Computed values

Task: estimate the rev-vdW-DF2 result for ordered GeS0.5Se0.5 (Pmn2_1) (-1% biaxial strain in the (010) plane).
Answer: lattice constant a 3.747 Å, lattice constant b 10.86 Å, lattice constant c 4.311 Å, density 4.854 g/cm³, mean distance to the nearest neighbour 2.510 Å and shortest distance from S to its first shell of neighbours 2.446 Å

Q: What does GGA-PBEsol give for NaCu3O2 (R-3m) (at 2.5 GPa)?
A: The lattice constant a is 5.957 Å, the lattice constant c is 8.123 Å, the density is 4.901 g/cm³, the mean distance to the nearest neighbour is 1.865 Å, the shortest distance from Na to its first shell of neighbours is 2.154 Å and the longest distance from Na to its first shell of neighbours is 2.154 Å.

Task: estimate the r²SCAN result for o-ZrRuP (-0.5% uniaxial strain along [001]).
Answer: lattice constant a 6.457 Å, lattice constant b 3.888 Å, lattice constant c 7.279 Å, density 8.115 g/cm³, mean distance to the nearest neighbour 2.515 Å and shortest distance from P to its first shell of neighbours 2.397 Å
Experiment gives ZrRuP (Pnma) a = 6.417, b = 3.862, c = 7.322 Å (on the paper's own axes).

Task: estimate the r²SCAN result for TiCu (P-6m2) (at 4.5 GPa).
Answer: lattice constant a 2.653 Å, lattice constant c 4.492 Å, density 6.755 g/cm³, mean distance to the nearest neighbour 2.653 Å, shortest distance from Ti to its first shell of neighbours 2.653 Å and longest distance from Ti to its first shell of neighbours 2.719 Å
Experiment gives TiCu (amorphous) at ambient pressure a density of 6.25 g/cm³.

Task: estimate the GGA-PBEsol result for 2H-CuScO2 (P6_3/mmc).
Answer: lattice constant a 3.201 Å, lattice constant c 11.30 Å, density 4.653 g/cm³, mean distance to the nearest neighbour 1.889 Å, shortest distance from Sc to its first shell of neighbours 2.106 Å and longest distance from Sc to its first shell of neighbours 2.106 Å
In the lab, it shows a = 3.216, c = 11.408 Å (50 K, diffraction).

Q: What does GGA-PBE give for Pb6OTe5 (C2/m) (+2.4% biaxial strain in the (001) plane)?
A: The lattice constant a is 24.07 Å, the lattice constant b is 4.664 Å, the lattice constant c is 7.721 Å, the density is 7.655 g/cm³, the mean distance to the nearest neighbour is 2.922 Å and the shortest distance from O to its first shell of neighbours is 2.231 Å.

Q: What does GGA-PBEsol give for ZrGeSi2O8 (C2) (-4.5% biaxial strain in the (100) plane)?
A: The lattice constant a is 7.401 Å, the lattice constant b is 7.063 Å, the lattice constant c is 7.047 Å, the density is 3.139 g/cm³, the mean distance to the nearest neighbour is 1.674 Å and the shortest distance from Zr to its first shell of neighbours is 1.940 Å.

Q: What does GGA-PBE give for Ga2Al2N3P (Cm) (+3.6% uniaxial strain along [010])?
A: The lattice constant a is 12.23 Å, the lattice constant b is 3.477 Å, the lattice constant c is 5.732 Å, the density is 4.050 g/cm³, the mean distance to the nearest neighbour is 1.996 Å and the shortest distance from Ga to its first shell of neighbours is 2.011 Å.

Q: What does GGA-PBE give for V2TaMoP4 (P-6m2)?
A: The lattice constant a is 3.216 Å, the lattice constant c is 25.60 Å, the density is 7.279 g/cm³, the mean distance to the nearest neighbour is 2.427 Å, the shortest distance from Mo to its first shell of neighbours is 2.463 Å and the longest distance from Mo to its first shell of neighbours is 2.464 Å.

Q: What does GGA-PBE give for DyIrCo2 (R-3m)?
A: The lattice constant a is 5.048 Å and the lattice constant c is 25.30 Å.

Q: What does r²SCAN give for Ti3MoAl8 (Amm2)?
A: The lattice constant a is 7.888 Å, the lattice constant b is 3.889 Å, the lattice constant c is 12.10 Å, the density is 4.074 g/cm³, the mean distance to the nearest neighbour is 2.690 Å and the shortest distance from Ti to its first shell of neighbours is 2.690 Å.

Task: estimate the GGA-PBE result for Dy2SmMn2Ge2 (Pbcm).
Answer: lattice constant a 5.941 Å, lattice constant b 7.676 Å and lattice constant c 13.14 Å

Q: What does GGA-PBE give for MgY2Se4 (Fd-3m)?
A: The lattice constant a is 11.67 Å, the density is 4.327 g/cm³ and the mean distance to the nearest neighbour is 2.691 Å.
Experimentally, it has a = 11.571 Å (powder XRD).

Task: estimate the GGA-PBE result for AlInB2Sb4 (P-4m2) (+1% biaxial strain in the (110) plane).
Answer: lattice constant a 4.067 Å, lattice constant c 24.62 Å, density 5.304 g/cm³, mean distance to the nearest neighbour 2.476 Å, shortest distance from In to its first shell of neighbours 2.803 Å and longest distance from In to its first shell of neighbours 2.805 Å

Task: estimate the GGA-PBEsol result for a 2D sheet of VSe2.
Answer: lattice constant a 3.263 Å, mean distance to the nearest neighbour 2.462 Å and height between the outermost atoms 3.170 Å

Q: What does GGA-PBEsol give for ordered Si0.5Ge0.5 (I-4m2) (+3% uniaxial strain along [110])?
A: The lattice constant a is 3.969 Å, the lattice constant c is 16.46 Å, the density is 3.872 g/cm³, the mean distance to the nearest neighbour is 2.402 Å, the shortest distance from Si to its first shell of neighbours is 2.382 Å and the longest distance from Si to its first shell of neighbours is 2.411 Å.